Simulation summary

According to DFT (PBEsol), FeMgCaH6 [No. 216] has an E_f of -0.5 eV atom⁻¹. According to DFT (PBE), Nb4Ta2HfN7 [No. 8] has an E_f of -1.1 eV atom⁻¹. According to PBE+U, NiCoSm2O6 [No. 14] has an E_f of -2.6 eV atom⁻¹. At the DFT-LDA level, Sn2PdAgNi4 [No. 160] (remark: doubtful: it includes the strain energy of another functional's geometry) shows an E_f of -0.1 eV atom⁻¹. At the DFT (PBE) level, FeSi-type RuSi [P213] shows an E_f of -0.6 eV atom⁻¹. Measurements on RuSi (phase not stated) find a formation enthalpy of -67 kJ/mol (298 K). According to DFT (PBEsol), Pb2SeTe [No. 115] has an E_f of -0.2 eV atom⁻¹. At the DFT (PBE) level, BaSnHfZrO6 [R3m] shows an E_f of -2.9 eV atom⁻¹. At the PET-OMat-S (machine-learned potential) level, In4Au [No. 139] (remark: doubtful: it relaxed to a cell whose proportions differ from the given one's by over 8%) shows an E_f of -0.1 eV atom⁻¹. According to DFT (PBE), Cd2ZnN2 [I4/mmm] (remark: doubtful: it includes the strain energy of another functional's geometry) has an E_f of 0.3 eV atom⁻¹. According to DFT (PBEsol), WTi3Ge8 [No. 38] has an E_f of -0.2 eV atom⁻¹. At the r2SCAN meta-GGA level, CoRh [No. 221] (remark: doubtful: it includes the strain energy of another functional's geometry) shows an E_f of 0.0 eV atom⁻¹. According to PET-OMAD-S (machine-learned potential), Al3GaIn4N8 [No. 156] has an E_f of -0.5 eV atom⁻¹. According to DFT (PBEsol), TiMoB2 [No. 109] (remark: doubtful: it includes the strain energy of another functional's geometry) has an E_f of -0.9 eV atom⁻¹. According to DFT (PBE), TiZrCa2O6 [No. 123] (remark: doubtful: it includes the strain energy of another functional's geometry) has an E_f of -3.1 eV atom⁻¹. At the DFT (PBE) level, Ga4In4P5As3 [No. 8] shows an E_f of -0.3 eV atom⁻¹. According to DFT (PBEsol), MgPbZrHfO6 [I-4] has an E_f of -2.8 eV atom⁻¹. According to PET-OMat-S (machine-learned potential), Co4Zr4Sb3As [No. 215] has an E_f of -0.8 eV atom⁻¹. At the RPBE level, CdMnTi2O6 [R-3] (R-3 order with 0% unlike pairs) (remark: not the ground state) shows an E_f of -2.3 eV atom⁻¹. According to WC, TiCu2MgO4 [No. 187] (remark: doubtful: it includes the strain energy of another functional's geometry) has an E_f of -1.7 eV atom⁻¹. According to DFT (PBEsol), Mg2In3As3 [P4mm] has an E_f of 0.0 eV atom⁻¹. At the PBE+U level, NiLiGe3O8 [No. 7] shows an E_f of -1.9 eV atom⁻¹. According to PBE+U, Rh8Eu3C6 [No. 69] has an E_f of 0.1 eV atom⁻¹. According to DFT (PBEsol), LiSbS3 [No. 161] has an E_f of -0.4 eV atom⁻¹. According to MACE-MPA-0 (machine-learned potential), Sn5S2Se3 [No. 12] has an E_f of -0.4 eV atom⁻¹. At the SevenNet-0 (machine-learned potential) level, Pd9FeMn2 [No. 123] shows an E_f of -0.2 eV atom⁻¹. According to vdW-DF-C09, ZrCs2F4Br2 [No. 123] (remark: doubtful: it includes the strain energy of another functional's geometry) has an E_f of -2.8 eV atom⁻¹. At the DFT (PBE) level, C3Si3N8 [No. 6] (remark: doubtful: it includes the strain energy of another functional's geometry) shows an E_f of -0.1 eV atom⁻¹. At the DFT (PBE) level, ZnGeTi2O6 [No. 146] shows an E_f of -2.2 eV atom⁻¹. At the MACE-MPA-0 (machine-learned potential) level, InScSe2Te [No. 160] (remark: doubtful: it includes the strain energy of another functional's geometry) shows an E_f of -1.0 eV atom⁻¹. At the DFT (PBE) level, In3Ag3Sb2 [No. 25] shows an E_f of 0.1 eV atom⁻¹. At the DFT (PBE) level, Hg2PbP2 [P-4m2] shows an E_f of 0.3 eV atom⁻¹. At the r2SCAN meta-GGA level, β-Li3PO4 [No. 31] (remark: doubtful: it includes the strain energy of another functional's geometry) shows an E_f of -2.6 eV atom⁻¹. As measured, it has a formation enthalpy of -2096 kJ/mol (powder, 298.15 K, evaluated thermochemical data).